Calculated properties

1. ordered Sc0.5In0.5N in P4/mmm, No. 123: PBEsol (remark: without LO-TO splitting) highest phonon wavenumber at q = 0 (without LO–TO splitting) 507 cm^-1
2. magnesium germanium nitride in R3m, No. 160: PBEsol (remark: doubtful: the gap is so narrow that the bands may be inverted) directional harmonic mean hole mass ⟨1/m_h*⟩⁻¹ 0.287 m₀
3. ordered InTe0.5Se0.5, two-dimensional (2D) nanosheet, in-plane strain: +2.25%, biaxial: r²SCAN (remark: doubtful) electron affinity χ 4.3 eV
4. W2MoS6, sheet: PBE electron affinity χ 3.9 eV
5. Na2NiF6 in Fm-3m, No. 225: PBE (remark: doubtful) directional harmonic mean hole mass ⟨1/m_h*⟩⁻¹ 5.119 m₀
6. ZrVC2 in C2/m, No. 12, [100] axis strained uniaxially by +0.8%: r²SCAN electronic DOS in a window of about ±0.2 eV centered on the Fermi energy 0.433 states/eV per atom, E_strain 0.786 meV per atom, axial stress under uniaxial loading (tensile positive) 2.809 GPa
7. Cu2TaN2Br in P-6m2, No. 187: SevenNet-l3i5 (machine-learned potential) volume per atom 13 Å³/atom
8. Nb2NAsO in P2/m, No. 10: PBEsol electronic DOS in a window of about ±0.2 eV centered on the Fermi energy 0.537 states/eV per atom
9. ordered Mg0.75Zn0.25Se in Pm-3m, No. 221: PBEsol Hill shear modulus 42.54 GPa, Hill Young's modulus E_H 105.9 GPa, elastic constant C11 129.1 GPa, elastic constant C12 38.90 GPa, elastic constant C44 40.92 GPa
10. zinc-blende InP in F-43m: PBEsol (remark: without LO-TO splitting) highest phonon wavenumber at q = 0 (without LO–TO splitting) 296 cm^-1 [experimental value: highest zone-centre phonon = 306.9 cm⁻¹ (zinc blende (B3), confocal micro-Raman)]
11. Y3Sc2InN6 in Pm, No. 6, +1.8% shear, axes [100] and [010]: PBE directional harmonic mean hole mass ⟨1/m_h*⟩⁻¹ 0.440 m₀
12. ordered WSe0.75Te1.25 in P3m1, No. 156, biaxial ε_∥ = +1.6%, (0001) plane: rev-vdW-DF2 directional harmonic mean hole mass ⟨1/m_h*⟩⁻¹ 1.219 m₀, E_strain 6.316 meV per atom, average in-plane stress (tensile positive) 2.674 GPa